Computed values

| Formula | Symmetry | Case | Functional | Remark | Calculated energy band gap [eV] | observed |
|---|---|---|---|---|---|---|
| Rh2O3(II)-type gallium oxide | - | - | HSE06 hybrid DFT | - | 4.23 | Ga2O3 (C2/m): band gap 4.98 eV |
| copper cobalt phosphide CuCoP | P4/nmm, no. 129 | - | HSE06 hybrid DFT | - | 0.00 | - |
| PdAuZn10 | C2/m | - | HISS | - | 0.00 | - |
| ordered Bi2Te0.5Se2.5 | Cm, no. 8 | - | HSE06+D3(BJ) | - | 0.45 | - |
| calcium mercury fluoride Ca2HgF6 | Immm, no. 71 | +2.4% (001) biaxial strain | DD-RSH-CAM | - | 8.65 | - |
| tantalum iridium germanide TaIrGe | F-43m, no. 216 | -2% (110) biaxial strain | HSE06 hybrid DFT | - | 1.49 | unstrained TaIrGe (cubic half-Heusler (LiAlSi-type), F-43m): band gap 1.64 eV (ceramic, 300 K, UV-vis diffuse reflectance) |
| ordered W0.5Mo0.5S0.25Se1.75 | P3m1, no. 156 | - | HISS | - | 0.90 | - |
| Ga3Al2N2As3 | R3m, no. 160 | using the Ga3Al2N2P3 cell parameters | r²SCAN+D4 | - | 0.00 | - |
| Pb2H2O2ClBr | P3m1 | - | HSE06 hybrid DFT | - | 4.00 | - |
| RbKAu2SeS | Amm2 | +1% biaxial strain in the (001) plane | HSE06 hybrid DFT | - | 2.86 | - |
| GaAl2As2Sb | Cm, no. 8 | - | ωB97X | - | 5.79 | - |
| GaAl5Sb6 | P-4m2 | - | SCAN+rVV10 | - | 1.12 | - |
| ordered Mg0.2Zn0.8Se | I-4m2, no. 119 | -4.5% (001) biaxial strain | vdW-DF2 | - | 0.89 | - |
| Mo2SiGe3 | Cm | - | HISS+SOC | - | 0.00 | - |
| RbK2LaBr6 | R3 | - | HSE06 hybrid DFT | - | 5.86 | - |
| ordered Sn0.3Si0.7 | I-4m2, no. 119 | biaxially strained by -1.5% in the (001) plane, cell otherwise fixed | HSE12s | - | 0.00 | - |
| BaSrBiSbO6 | Cm, no. 8 | - | rev-vdW-DF2 | - | 1.86 | - |
| polar orthorhombic hafnium oxide | Pca21, no. 29 | +2.4% shear, axes [100] and [010] | HSE06 hybrid DFT | - | 6.00 | unstrained HfO2 (phase not stated): band gap 5.8 eV (approximate) |
| strontium palladium platinum oxide SrPdPt2O6 | Cmmm, no. 65 | +3% (100) biaxial strain | SCAN | - | 0.00 | - |
| ordered Mo0.75W0.25N | P-6m2, no. 187 | - | HSE06 hybrid DFT | - | 0.00 | - |
| Nb-Os-Sn compound Nb2Os3Sn2 | R3m, no. 160 | - | HSE06 hybrid DFT | - | 0.67 | - |
| CsKLi2ZrSe4 | P2, no. 3 | - | GLLB-SC | - | 4.29 | - |
| 3R-silver indium oxide | - | -3% [11-20] uniaxial strain | BLYP | - | 0.20 | unstrained AgInO2 (3-layer polytype, R-3m): band gap 2.05 eV (powder, diffuse reflectance) |
| Ni-Cu-Ga compound Ni2CuGa | P4/mmm, no. 123 | +6.75% shear, axes [110] and [001] | HSE06 hybrid DFT | - | 0.00 | - |
| Cr-Ir compound CrIr3 | Pm-3m, no. 221 | +1% [111] uniaxial strain | r2SCAN meta-GGA | - | 0.00 | - |
| Hf3C2F | P-3m1, no. 164 | using the Hf3C2N cell parameters | r²SCAN-L | - | 0.00 | - |
| ordered Cd0.5Hg0.5S0.25Se0.25Te0.5 | Cmm2, no. 35 | - | HSE06 hybrid DFT | - | 0.58 | - |
| beryllium cadmium oxide BeCdO2 | I-42d, no. 122 | uniaxial ε_[100] = +2%, ε_⊥ = 0 | DD-PBE0 | - | 3.14 | - |
| calcium manganese antimonide CaMn2Sb2 | P21/m, no. 11 | using the CaMn2Bi2 cell parameters | HSE06 hybrid DFT | doubtful: it relaxed to a cell whose proportions differ from the given one's by over 8% | 0.00 | - |
| Ta5NbRh2 | P-4m2 | - | DFT (PBEsol) | - | 0.00 | - |
| rock-salt strontium oxide | - | -0.5% [110] uniaxial strain | DD-PBE0 | - | 5.54 | unstrained SrO (Fm-3m): band gap 5.7 eV |
| ordered AlP0.25As0.25Sb0.5 | Pmm2, no. 25 | - | HSEsol | - | 1.54 | - |